Computed values

compound, space group, system, functional, remark, result, expt.
VW7, Im-3m, (3 2 1) facet, DFT (r2SCAN), -, surface energy per unit area 3.8 J m⁻², -
CdGa4Bi4S, R3m, -, r2SCAN+rVV10, -, bulk modulus K 47 GPa, -
GaAl3N4, I-42m, -, hybrid DFT (HSE06), -, calculated E_g^dir 4.62 eV; calculated E_g^SOC 4.60 eV; theoretical density 4.04 g/cm^3; formation energy with respect to competing phases 21 meV atom⁻¹, "Al0.75Ga0.25N (alloy, wurtzite, P63mc): band gap = 5.25 eV (film, 300 K, deep-UV photoluminescence)"
RuOsGa2Al2, P4/mmm, -, DFT (r2SCAN), -, bulk modulus K 196 GPa, -
Cs2MgTiSi2, P-4m2, -, DFT (r2SCAN), -, calculated energy band gap 0.3 eV, -
TmScO3, R-3, -, DFT (r2SCAN), 4f levels left out, calculated energy band gap 5.2 eV, -
PbHfV2O8, P-1, temperature: 300, "Boltzmann equation in PET-MAD, on a structure that the potential relaxed and DFT didn't", -, "MLIP-BTE fraction of phonon thermal conductivity arising from intermode tunneling at room temperature 34.43 %; four-phonon scattering fraction for heat-carrying phonons at room temperature (BTE, MLIP) 4.7 %; cutoff MFP giving half of the total lattice thermal conductivity at room temperature by the BTE with a machine-learned force field 3.0 nm; κ_L along a at room temperature (MLIP, BTE) 1.80 W/m·K; lattice contribution to the thermal conductivity along b at room temperature (Boltzmann transport, ML interatomic potential) 1.55 W/m·K; lattice thermal conductivity along the c axis at room temperature (BTE, MLIP) 1.50 W/m·K", -
PbS2, Pa-3, -, r2SCAN+rVV10, -, bulk modulus K 49 GPa, -
ordered Hg0.5Zn0.5Te, R3m, -, hybrid DFT (HSE06), -, formation energy per atom -0.4 eV/atom, -
Bi2HfO4S, P2_1/c, -, G0W0 from r2SCAN, -, "electron energy at the onset of rapid impact ionization from G0W0 8.5 eV; onset of fast hole impact ionization (II) in one-shot GW 5.6 eV; one-shot GW lifetime of electrons 15 eV above the bottom of the conduction band 0.84 fs; calculated E_g (G0W0, as used in the ionization rates) 2.10 eV", -
RhPd2Sn4, R-3m, -, DFT (r2SCAN), -, volume per atom 21 Å^3/atom, -
ottemannite Sn2S3, -, -, DD-r2SCANH with spin-orbit coupling, -, energy by which the lowest direct gap exceeds the band gap with the DD-r2SCANH functional 0.09 eV, -
Ge3O3N2, Cmc2_1, "temperature: 300, bands: hse06, carriers: electrons, doping: 19", phonons at Γ and the response to a field (r2SCAN), -, static relative permittivity supplied to AMSET 6.6; effective polar phonon frequency in energy units 60 meV, -
MgGaSiAs3, Cc, -, r2SCAN+rVV10, -, net magnetic moment μ 0.0 μB per atom, -
Ba2SbO2(AsO4), Cc, -, hybrid DFT (HSE06), -, volume per atom 20 Å^3/atom, -
Y6N5, C2/m, -, DFT (r2SCAN), -, formation energy per atom -1.8 eV/atom, -